Gd1 La1 O2 (space group #12); HSE06 hybrid DFT; net moment 1.74 μB/atom
C1 Hf1 N1 Ta1 (space group #51); r2SCAN meta-GGA; energy of formation -1.11 eV/atom
H1 Rh1 S2 (space group #31), +2% biaxial strain in the (010) plane, other dimensions held; BEEF-vdW (remark: without LO-TO splitting); top optical phonon 2581 cm-1
Ni3 Sc5 (space group #123); HSEsol+SOC; density of states within about 0.2 eV of the Fermi level 0.636 states/eV per atom
L10 NbIr; DFT (PBEsol); volume 15.6 Å³/atom; vs measured: volume 15.65 Å³/atom (diffraction)
RbLiNa2SeS (space group Imm2); r2SCAN meta-GGA; density 2.590 g/cm³; mean distance to the nearest neighbour 2.704 Å; lattice constant a 6.705 Å; lattice constant b 6.730 Å; lattice constant c 14.18 Å; mean distance from the Li site to its 9 nearest neighbours 3.541 Å
KLa2NbO6 (space group C2/m); PBE0; lowest optical phonon at the zone centre (negative if imaginary) 91.88 cm⁻¹
Ag5 Cr1 (space group #65); r2SCAN meta-GGA; bulk modulus 99 GPa
3R-WSe2 (space group #160); optB88-vdW; theoretical smallest direct gap 1.508 eV; vs measured: WSe2 (P63/mmc): smallest direct gap 1.69 eV (as the energy of the A exciton, extrapolated to 0 K, by reflectance contrast spectroscopy, on a flake 20 nm thick)
Cd8 Ni3 Pd1 (space group #221); MACE-MPA-0 (machine-learned potential); energy of formation 0.04 eV/atom
Ag1 Cu1 Fr2 Te4 Ti1 (space group #21); DFT (PBEsol); energy of formation -0.68 eV/atom
As5 B1 In4 (space group #160), on the lattice of In4BSb5; HSE06 hybrid DFT; theoretical band gap 0.00 eV
Cd1 Rh1 Sc1 Zn3 (space group #160); HSE06 hybrid DFT; volume 15.9 Å³/atom
LaNiAl3 (space group I4mm); PET-OMat-S (machine-learned potential) (remark: without LO-TO splitting); top optical phonon 305 cm-1
Hg1 O2 (space group #205), at 10 GPa; HSE06 hybrid DFT (remark: without LO-TO splitting); top optical phonon 963 cm-1
Mg2CoPtSb2 (space group P-4m2); r2SCAN+rVV10; density of states within about 0.4 eV of the Fermi level 0.602 states/eV per atom